Crystal; Symmetry; Method; Volume per atom [A^3/atom]; measured
MnFeB; Fmmm; revTPSS; 8.7; -
Hf2CuSi4; Cmcm; GGA-PBEsol; 15.2; -
GaV3O9; C2/c; r²SCAN; 15.0; -
PtSi29N40; P1; r²SCAN0; 10.3; -
C15 SrPd2; -; r²SCAN; 20.2; volume 19.77 Å³/atom (diffraction)
Zn32O16TeS15; I-4; r²SCANh; 15.4; -
BaPt2In3; Cmcm; r²SCAN; 23.9; -
η6-Cu5Sn4; -; r²SCAN; 17.5; -